Computed values

Crystal  Symmetry  Case  Functional  Result  experiment
tetragonal ScBN2  I-42d  -  r²SCANh  average volume per atom 8.5 Å³ per atom  -
BiBO3  P6322  -  HSE06+D3  formation energy -1.87 eV atom⁻¹  -
SbAsO3  P21/c  -  DFT-HSE06  calculated energy gap 4.49 eV  -
Cs4Fe3I5O24  P2/m  -  r²SCAN+U  bulk modulus B 96 GPa  -
orthorhombic CuScSnSe3  Cmcm  -  DFT-r2SCAN  calculated minimum vertical gap between the valence and conduction bands 1.21 eV  -
Ba2PBr  R-3m  -  evGW0 from r²SCAN  lowest direct quasiparticle bandgap at the evGW₀ level 2.46 eV  -
monoclinic V2F5  C2  -  r²SCAN+U  theoretical density 3.86 g cm⁻³; DOS at E_F 0.223 per eV per atom  -
hexagonal ReCo2Pd2  P6_3/mmc  double counting: fixed, kelvin: 600  PBEsol+DMFT at 600 K with a fixed double counting  smaller of the magnetic-ion shares of the valence and conduction band edge states in DMFT, taken as 0 when no gap exists or a wide band sets it 0.0 %  -
Zr2TiO3  P-62m  -  DFT-HSE06  calculated energy gap 0.00 eV  -
hexagonal Na2CuAs  P6_3/mmc  -  DFT-r2SCAN  formation energy -0.36 eV atom⁻¹  -
hexagonal LuOCl (lutetium oxide chloride)  P6_3mc  -  r²SCAN+rVV10  average volume per atom 18.1 Å³ per atom  -
rhombohedral Ba2YTaO6 (barium yttrium tantalate)  R-3  -  DFT-HSE06  net spin moment 0.00 μB per atom  -
tetragonal Mg2Pd3AgCd2  P4/mmm  -  DFT-r2SCAN  average volume per atom 16.8 Å³ per atom  -
trigonal Tl3InCl6  P-3  -  HSEsol  net spin moment 0.00 μB per atom  -
monoclinic Ca2CdCl6  C2/c  -  DFT-HSE06  calculated minimum vertical gap between the valence and conduction bands 5.39 eV  -
cubic Os2MnGa  Fm-3m  -  DFT-r2SCAN  average volume per atom 13.4 Å³ per atom  -
trigonal Rb2Al2Sb2O7  P-3m1  -  r²SCAN+rVV10  formation energy -2.37 eV atom⁻¹  -
rhombohedral Ni2MnTeO6  R3  -  DFT-r2SCAN  largest atomic magnetic moment 4.08 Bohr magnetons; magnetization 0.54 T; energy by which FM order is favored over the best competing order -24.9 meV per magnetic atom  -
Ce3Co7P5  I-4m2  -  DFT-r2SCAN  formation energy -0.90 eV atom⁻¹  -
hexagonal ScThTe2  P6_3/mmc  -  DFT-r2SCAN  bulk modulus B 73 GPa  -
Eu3Pd4As4  Pmmm  -  DFT-r2SCAN  formation energy -1.04 eV atom⁻¹  -
RbYbF3  Pm-3m  -  DFT-PBE  average volume per atom 19.7 Å³ per atom  -
LiCaC2N  Cm  gap: HSE06, wavelength: 589, thickness: 500  DFT-r2SCAN  calculated Kane energy E_P of the lowest direct interband transition 0.35 eV  -
tetragonal CaCo2Ge2  I4/mmm  -  DFT-r2SCAN  bulk modulus B 105 GPa  -
rhombohedral EuMo6S8  -  -  DFT-r2SCAN  average volume per atom 18.9 Å³ per atom  volume 18.62 Å³/atom (112 K, diffraction)
perovskite EuMoO3  -  -  DFT-PBE  formation energy -2.34 eV atom⁻¹  -
Cs2As3  R-3c  -  r²SCAN+rVV10  net spin moment 0.00 μB per atom  -
KTlO2  R-3m  -  DFT-PBE  theoretical density 6.97 g cm⁻³; cohesive energy 3.30 eV atom⁻¹  -
BPS4  I-4  -  DFT-HSE06  calculated energy gap 3.40 eV  BPS4 (alloy, Ibam): band gap 3.3 eV (UV-vis-NIR spectroscopy)
tetragonal Mn3CrO4  P-42m  -  r²SCAN+U  theoretical density 4.63 g cm⁻³  -
tetragonal Li5OCl3  P4/mmm  -  DFT-HSE06  calculated minimum vertical gap between the valence and conduction bands 6.86 eV  -
tetragonal Mn4IrPt3  I4/mmm  -  DFT-PBE  net spin moment 0.00 μB per atom  -